First-principles data

FeB (Pnma), on the lattice of VB by r2SCAN+rVV10 → net moment 1.15 μB/atom; vs lab value: unstrained FeB (FeB type, Pnma): saturation moment per atom = 0.56 μB (bulk magnetic measurements)
Pb5SSe3Te (I4mm, tetragonal) by HSE06 → calculated smallest direct gap 0.868 eV
Cu2Ti (Fd-3m, cubic) by LDA (remark: doubtful: it includes the strain energy of another functional's geometry) → energy of formation 0.00 eV/atom
AgCu3YMg (R3m, rhombohedral) by HSE06 → calculated band gap 0.00 eV
SnHfScN (P-3m1, trigonal) by PBEsol → bulk modulus 139 GPa
ferroelectric sodium nitrite by PBEsol (remark: without LO-TO splitting) → top optical phonon 1343 cm-1; vs lab value: highest zone-centre phonon = 1327 cm⁻¹ (powder, Raman)
YScCTe (P63mc) by PBEsol → density 5.797 g/cm³, mean distance to the nearest neighbour 2.561 Å, lattice constant a 3.662 Å, lattice constant c 13.49 Å, mean distance from the Te site to its 6 nearest neighbours 3.006 Å
AgGaTe2 (silver gallium ditelluride) (R-3m, rhombohedral) by r2SCAN+D4 → density of states within about 0.2 eV of the Fermi level 0.491 states/eV per atom, mean Fermi velocity 6.478 10⁵ m/s
GaZn2AgBa (Imm2, orthorhombic), pressurized to 1 GPa by vdW-DF2 → volume 25.6 Å³/atom
NbSi (Cmcm, orthorhombic) by HSE06 → density of states within about 0.2 eV of the Fermi level 0.409 states/eV per atom, mean Fermi velocity 6.701 10⁵ m/s
CoAu2Ba2O2Se2 (I4/mmm, tetragonal) by PET-OMat-S (machine-learned potential) → lowest optical phonon at the zone centre (negative if imaginary) -50.88 cm⁻¹
NbZrB4 (Pmma, orthorhombic), m/n superlattice, m = 2, n = 2 by TM → volume 9.6 Å³/atom
PbZr4Ge (Imma, orthorhombic) by GAM → energy of formation -0.20 eV/atom
RbLiZnF6 (P312) by PBEsol (remark: without LO-TO splitting) → top optical phonon 464 cm-1
GaBAsSb (Pmm2, orthorhombic) by PBEsol → density of states within about 0.2 eV of the Fermi level 0.061 states/eV per atom, shear modulus (Hill average) 51.15 GPa, Young's modulus (Hill average) 126.8 GPa, Poisson's ratio (Hill average) 0.239, Vickers hardness (empirical estimate) 7.724 GPa, longitudinal speed of sound in a polycrystal 5.120 km/s
In3ZnSr2 (Cm, monoclinic) by r2SCAN → calculated band gap 0.00 eV
4H-metallic silver (P63/mmc, hexagonal), under uniaxial strain of +2.4% in the [11-20] direction, other dimensions fixed by PBEsol → lowest optical phonon at the zone centre (negative if imaginary) 50.82 cm⁻¹
ScO2 (C2/m), +1.5% uniaxial strain along [100] by PBEsol → lowest optical phonon at the zone centre (negative if imaginary) 196.4 cm⁻¹
LaLi3As2 (P-3m1, trigonal) by LAK → calculated band gap 0.95 eV
MoVAs2 (P-3m1, trigonal) by PBEsol → lowest optical phonon at the zone centre (negative if imaginary) 200.2 cm⁻¹, resistivity from phonons at 300 K (in the basal plane) 35.15 μΩ cm, resistivity from phonons at 300 K (along c) 21.69 μΩ cm, electron-phonon coupling constant λ 0.305, electrons' mean free path at 300 K 5.315 nm
BaPdCuSi (R3m) by PET-MAD-S 1.6 (machine-learned potential) → shear modulus (Hill average) 23.96 GPa, Young's modulus (Hill average) 63.68 GPa, elastic constant C11 121.9 GPa, elastic constant C12 52.62 GPa, elastic constant C13 32.24 GPa, elastic constant C33 92.31 GPa
RuTaAs (F-43m, cubic) by PBEsol on HSE06 bands+SOC → electron mobility at 300 K (mean over directions) 504.5 cm²/(V s), electron mobility at 300 K (in the strained plane, on average) 504.5 cm²/(V s), electron mobility at 300 K (normal to the strained plane) 504.5 cm²/(V s), hole mobility at 300 K (mean over directions) 154.7 cm²/(V s), hole mobility at 300 K (in the strained plane, on average) 154.7 cm²/(V s), hole mobility at 300 K (normal to the strained plane) 154.7 cm²/(V s)
Pb3PtBa (I4mm, tetragonal) by MACE-MPA-0 (machine-learned potential) → elastic constant C44 9.54 GPa, Poisson's ratio (Hill average) 0.364, longitudinal speed of sound in a polycrystal 2.328 km/s, transverse speed of sound in a polycrystal 1.076 km/s, elastic Debye temperature 114.8 K
AlScYN3 (P3m1, trigonal), uniaxial strain ε = -1.6% along [1-100] by PBEsol → lowest optical phonon at the zone centre (negative if imaginary) 143.9 cm⁻¹, mean lattice thermal conductivity at 300 K 8.693 W/(m K), lattice thermal conductivity across the c axis at 300 K 9.052 W/(m K), lattice thermal conductivity along the c axis at 300 K 7.976 W/(m K), mean lattice thermal conductivity at 300 K with a single isotope of each element 8.694 W/(m K)